With DFT (r2SCAN), we obtain for Hf5Sc2O13 in R3 a ΔHf of -3.76 eV atom⁻¹. With DFT (r2SCAN), we obtain for Pd2Mg3La in P6/mmm a G of 28 GPa and a Young's modulus E of 75 GPa. Calculations on Ta3HfC4 in Pm-3m with DFT (r2SCAN) yield a r.m.s. velocity on the Fermi surface of 9.28 10⁵ m/s, a plasma frequency ωp along a of 7.35 eV, an ωp (E ∥ b) of 7.35 eV and an intraband plasma frequency for c-axis polarisation of 7.35 eV. With DFT (r2SCAN), we obtain for Zr4Ca3NaN8 in R-3m a bulk modulus of 162 GPa. With DFT (r2SCAN), we obtain for a Ti2HgO5(01-1) slab in P-1 a surface energy per unit area of 0.59 J m-2. With DFT (r2SCAN), we obtain for ErFeC in P42/mmc a bulk modulus of 124 GPa. With DFT (r2SCAN), we obtain for CuAg2SbS4 in I-42m (temperature: 300) (remark: without scattering by electrons) a max. principal κL (300 K, BTE, r2SCAN) of 1.08 W/(m K), a r2SCAN-BTE orientationally averaged lattice thermal conductivity at 300 K in the isotopically pure limit of 0.96 W/(m K), a phononic thermal conductivity κph parallel to the crystallographic a axis at 300 K from the BTE at the r2SCAN level of 1.08 W/(m K), a b-axis κl at T = 300 K obtained by solving the BTE with the r²SCAN functional of 1.08 W/(m K) and a lattice thermal conductivity along the c axis at 300 K (BTE, r2SCAN) of 0.71 W/(m K). Calculations on ordered Mg0.75Hg0.25Te in P-4m2 with r2SCAN+rVV10 yield a net magnetization of 0.00 μ_B/atom. Calculations on InCdMgAsSe2 in P3m1 with DFT (r2SCAN) yield a ΔHf of -0.86 eV atom⁻¹. Calculations on the (101) surface of Be2Mn2Al3Ir5Se16 in P2/m with DFT (r2SCAN) (remark: may be polar) yield a surface energy per unit area of 0.72 J m-2. Calculations on BiAs (bismuth arsenide) in R3m with r2SCAN+rVV10 yield a net magnetization of 0.00 μ_B/atom. With DFT (r2SCAN), we obtain for LaPo in Fm-3m a G of 19 GPa and a Young's modulus E of 50 GPa. With r2SCAN+U, we obtain for Rh15FeO24 in Pc a ΔHf of -1.02 eV atom⁻¹. With full matrix elements in PBEsol, on HSE06's bands, we obtain for stannite copper zinc silicon selenide (carriers: electrons) an electron mobility μe (full matrix elements) of 1400 cm²/(V s). With r2SCAN+rVV10, we obtain for Dy2H4S in R-3m an atomic volume of 11.7 A^3/atom. Calculations on Ir5Fe in Cmmm with DFT (r2SCAN) yield a bulk modulus of 326 GPa. With DFT (r2SCAN), we obtain for the (111) surface of Ca2Ta2O7 in Fd-3m a surface energy per unit area of 1.55 J m-2. Measurements on SnSe (Fm-3m) find a volume of 27.27 Å³/atom (diffraction). With hybrid DFT (HSE06), we obtain for SnSe (stannous selenide) in P2_1/m an atomic volume of 27.4 A^3/atom. With DFT (r2SCAN), we obtain for Zr6S in F222 a net magnetization of 0.00 μ_B/atom. With G₀W₀@r2SCAN (with r2SCAN's spin-orbit coupling added), we obtain for 2H-molybdenum(IV) selenide in P6_3/mmc a smallest direct bandgap in single-shot GW (G₀W₀) with spin–orbit effects of 1.70 eV and a theoretical offset of the smallest direct gap above the band gap in G0W0 with SOC of 0.40 eV. With r2SCAN+rVV10, we obtain for a Bi2Y3Ca3Te4(01-13) slab in P-3m1 a surface energy per unit area of 0.66 J m-2. Calculations on MoZr2N2 in P4/nmm with DFT-PBEsol yield a density ρ of 8.05 g/cm³, an E_compound − E_competing phases of -3 meV atom⁻¹ and a total DOS at the Fermi energy of 0.20 per eV per atom. With DFT (r2SCAN), we obtain for GeNbCl5F3 in P-1 an electronic dielectric permittivity εel (r2SCAN meta-GGA) of 2.66. With Boltzmann equation in PET-MAD, on a structure that the potential relaxed and DFT didn't, we obtain for ScTlTe2 in P6_3/mmc (temperature: 300) a coherence (tunnelling) conductivity normalised to total κL at 300 K (BTE, MLIP force constants) of 5.83 %, a τ_4ph⁻¹/τ_tot⁻¹ for heat-carrying phonons at T = 300 K (machine-learned potential, Boltzmann equation) of 20.1 %, a phonon MFP at 50% of cumulative κL at 300 K from the Boltzmann transport equation with an MLIP of 14.9 nm, a phonon thermal conductivity along a at 300 K from the BTE with MLIP force constants of 1.36 W/(m K), a b-axis lattice thermal conductivity at 300 K (machine-learned interatomic potential, phonon BTE) of 1.36 W/(m K) and a MLIP-based BTE lattice thermal conductivity along c at 300 K of 0.65 W/(m K). With r2SCAN's bands fitted to HSE06's (with spin-orbit coupling), we obtain for ordered SnTe0.2S0.8 in Cmc2_1 (temperature: 600, bands: hse06, carriers: holes, doping: 19) an energy gap Eg of the band structure used, at the HSE06+SOC level of 1.44 eV. With DD-r2SCANH, we obtain for VOF3 (vanadium trifluoride oxide) in P2_1/c an energy by which the lowest direct gap exceeds the band gap with the DD-r2SCANH functional of 0.02 eV. With DFT (r2SCAN), we obtain for Zn3Cu11GeS15 in P31m an intermediate principal plasma energy normalized to the largest of 1, a flat-surface absorptance averaged over the solar spectrum of 72 %, a visible light transmittance of a film 200 nm thick of 6 %, a LSPR quality factor −ε′/ε″ (λ = 555 nm) of 0.00, a 555 nm reflectivity of 22 % and an absolute reflectance anisotropy between polarizations at 555 nm of 11 points. Calculations on V6Cu5Cs12O24 in C2/m with r2SCAN+U yield a density ρ of 3.96 g/cm³ and an E_compound − E_competing phases of 42 meV atom⁻¹. With DFT (r2SCAN), we obtain for In2Lu2Ba3O9 in R3 a G of 56 GPa and a Young's modulus E of 146 GPa. Calculations on tI-Sn5ZnNa2 with DFT (r2SCAN) yield a net magnetization of 0.00 μ_B/atom. Calculations on Li2CrO3 in C2/c with r2SCAN+U yield a bulk modulus of 136 GPa. With DFT (r2SCAN), we obtain for In4CuN4 in P-6m2 a bandwidth of hyperbolic dispersion of 0.00 eV, a CIELAB chroma of 8, a lightness L* of 53, a CIELAB a* of 6, a colour coordinate b* of -4 and a flat-surface absorptance averaged over the solar spectrum of 74 %.